Calculated properties

crystal, space group, case, functional, remark, result, measured
Sc3Cu2Zn, P4/mmm, -, r2SCAN+D3(BJ)-ATM, -, mean atomic volume 17.2 Å^3/atom, -
KLi2Bi, Pmmn, -, DFT-PBEsol, -, bulk modulus B 16 GPa, -
Pt8Co2ZnHg, I4/mmm, -, DFT-PBEsol, without LO-TO splitting, top zone-centre optical mode 249 cm^-1, -
Ta5Mo3, Im-3m, -, DFT-PBEsol, -, resistivity ρ at 300 K 10.5 μΩ·cm, -
Li2TlPO4, I-42m, uniaxial strain ∥ [100]: -1%, LDA+SOC, without LO-TO splitting, top zone-centre optical mode 985 cm^-1, -
Cu2ZnSnSe4, I-42m, (110) in-plane biaxial strain of +1%, r2SCAN+D3(BJ), -, mean atomic volume 23.0 Å^3/atom, unstrained Cu2ZnSnSe4 (I-42m): volume 22.93 Å³/atom (diffraction)
cubic MnZrF6, Fm-3m, -, DFT-HSE06, without LO-TO splitting, top zone-centre optical mode 643 cm^-1, -
Al4BAs3Bi2, R3m, -, HSE12, -, computed E_gap 0.00 eV, -
YAl2N3, Cmc21, at the lattice parameters of InAl2N3, DFT-HSE06, -, computed E_g^dir 3.971 eV, -
AgCd2AlTe4, I-42m, +3% biaxial strain in the (001) plane, DFT-HSE06, -, mean atomic volume 33.7 Å^3/atom, -
LaRuIrB2, I-4m2, on the lattice of LaRuCoB2, DFT-PBEsol, -, computed E_gap 0.00 eV, -
InVO4, Cmcm, sheared by +1.5% between the [010] and [001] axes, SOGGA11-X, -, computed E_gap 6.99 eV, -
TaW2Mo, C2/m, -, DFT-PBEsol, -, resistivity ρ at 300 K 4.2 μΩ·cm, -
HfSiS4, I41/amd, -, r2SCAN+D3(BJ), -, hole effective mass (harmonic mean over directions) 0.956 m_e, -
Cd3SnTe4, I-42m, -, DFT-PBEsol, -, electron effective mass m* 0.24 m_e, -
MnSeF, P3m1, -, r2SCAN+rVV10, -, mean atomic volume 17.4 Å^3/atom, -
Rh3In4, Cmmm, -, DFT-PBEsol, -, Debye temperature from elastic constants 302.9 K, -
CdZn3W4O16, P2, at the lattice parameters of MgZn3W4O16, CAM-B3LYP, -, computed E_g^dir 7.555 eV, -
Ta2WMoP4, P-6m2, -, AM05, doubtful: it includes the strain energy of another functional's geometry, heat of formation -0.80 eV/atom, -
CaCoPtO6, P312, -, PET-OMat-S (machine-learned potential), -, elastic stiffness constant C44 42.99 GPa; ν_VRH 0.314; polycrystalline P-wave velocity 5.150 km s⁻¹; aggregate shear-wave velocity V_S 2.684 km s⁻¹; Debye temperature from elastic constants 385.7 K, -
GaZn2SbSO5, P1, -, DFT-HSE06, -, computed E_g^dir 1.846 eV, -
Ba2Nb2O7, C2/m, -, AM05, -, hole effective mass (harmonic mean over directions) 2.712 m_e, -
TiGeO4, I-4m2, (110) in-plane biaxial strain of -2.4%, DFT-PBEsol, -, lowest optical-branch frequency at the BZ center (negative for an imaginary mode) 177.5 cm^-1; mean high-frequency relative permittivity 5.317; long-wavelength index of refraction (isotropic average) 2.306, -
PbZn4S4Te, R3m, -, DFT-HSE06, -, mean atomic volume 24.2 Å^3/atom, -
Sr3Bi2O4Te2, R-3m, -, mTASK, -, hole effective mass (harmonic mean over directions) 0.275 m_e, -
MgPbGeO4, Pmc21, -, DFT-PBEsol, -, Debye temperature from elastic constants 340.6 K, -
CaZn2Cu4, I4/mmm, -, DFT-r2SCAN, -, heat of formation -0.13 eV/atom, -
CaAuAlSi2, I-4m2, -, DFT-HSE06, -, mean atomic volume 18.7 Å^3/atom, -
WAl2, Cmcm, -, DFT-PBEsol, -, resistivity ρ at 300 K 33.8 μΩ·cm, -
Ag2HgI4, P-42m, -, DFT (LDA), -, computed E_gap 0.91 eV, "Ag2HgI4 (I-4): band gap 2.45 eV (nanostructure, diffuse reflectance)"
BeZn4SeTe4, Imm2, (001) in-plane biaxial strain of +0.75%, DFT-PBEsol, -, total energy per atom referenced to zero strain 0.655 meV/atom; mean in-plane stress (negative in compression) 0.545 GPa, -
La2Ag2O5, C2/m, at 2 gigapascals, HSE12s, -, computed E_gap 0.00 eV, -